{"formula": "α-quartz SiO2(10-10) surface", "sg": "No. 152", "case": "10.0 Å thick layer", "xc": "HSE06+D3(BJ)", "E_vac − E_VBM [eV]": 9.16, "experiment": "SiO2 (amorphous): ionisation energy 9.4 eV"}
{"formula": "monoclinic HfGeO4(001) surface", "sg": "No. 13", "case": "4.9 Å thick layer", "xc": "GGA-PBEsol", "E_vac − E_VBM [eV]": 5.79}
{"formula": "PtNiGeSi", "sg": "P4mm", "xc": "GGA-PBE", "DOS near EF (about ±0.2 eV) [states/eV per atom]": 0.264, "avg. Fermi velocity vF [10⁵ m/s]": 6.103, "polycrystalline shear modulus in the Voigt-Reuss-Hill approximation [GPa]": 50.12, "Hill-averaged Young's modulus [GPa]": 135.1, "C11 [GPa]": 172.8, "C12 [GPa]": 143.5}
{"formula": "NiCuAl2", "sg": "P4/mmm", "case": "(110) surface, 6.1 Å film", "xc": "r²SCAN", "DOS near EF (about ±0.2 eV) [states/eV per atom]": 0.397}
{"formula": "tetragonal GaInTe5(100) surface", "sg": "No. 82", "case": "15.9 Å thick layer", "xc": "GGA-PBEsol", "surface energy γ [J/m2]": 0.24}
{"formula": "orthorhombic Ag2S(100) surface", "sg": "No. 63", "case": "9.3 Å thick layer", "xc": "r²SCAN", "E_vac − E_VBM [eV]": 5.80}
{"formula": "triclinic Mo2WZr3N6", "sg": "No. 1", "case": "neutral antisite tungsten on the molybdenum sublattice (W_Mo) (site 2 of 2), supercell of 36 atoms", "xc": "GGA-PBEsol", "DOS near EF (about ±0.4 eV) [states/eV per atom]": 0.264}
{"formula": "tetragonal CuSn2O3", "sg": "No. 129", "case": "sheet, 1L", "xc": "rev-vdW-DF2", "energy of cleavage [J/m2]": 0.42}
{"formula": "Ru2Sb2TeS", "sg": "P21", "xc": "PET-OMat-S (machine-learned potential)", "E_form [eV/atom]": -0.33}
{"formula": "trigonal TiSiC2", "sg": "No. 156", "case": "phosphorus dopant on a carbon site (P_C) (site 6 of 6), sublattice concentration 1/18", "xc": "GGA-PBEsol", "computed max. energy gap near EF [eV]": 0.988, "computed gap between the highest occupied and lowest unoccupied levels [eV]": 0.000}
{"formula": "trigonal SnSi2Ge3", "sg": "No. 156", "case": "neutral tin interstitial (Sn_i), supercell of 24 atoms", "xc": "GGA-PBEsol", "DOS near EF (about ±0.4 eV) [states/eV per atom]": 0.278}
{"formula": "GeSi2N4", "sg": "P21/m", "case": "(010) surface, 7.4 Å film", "xc": "PBE+D3(BJ)", "computed band gap Eg [eV]": 0.96}
{"formula": "tetragonal Pb2Pd", "sg": "No. 140", "xc": "GGA-PBE", "mean atomic volume [Å^3/atom]": 24.3, "experiment": "volume 22.95 Å³/atom (diffraction)"}
{"formula": "PbBi2TiO6", "sg": "R3", "case": "neutral Li interstitial, 30-atom cell, from the pure elements", "xc": "GGA-PBE", "remark": "doubtful: it includes the strain energy of another functional's geometry", "E_form [eV]": -0.39}
{"formula": "3R-MoTe2", "sg": "No. 160", "case": "sheet, 4-layer slab", "xc": "rev-vdW-DF2", "remark": "doubtful", "E_vac − E_VBM [eV]": 5.04, "experiment": "MoTe2 (P63/mmc): ionisation energy 4.9 eV ((0001) face, photoemission)"}
{"formula": "orthorhombic AuAgTe(100) surface", "sg": "No. 63", "case": "8.8 Å thick layer", "xc": "PBEsol+D3(BJ)", "remark": "doubtful: it includes the strain energy of another functional's geometry", "surface energy γ [J/m2]": 0.47}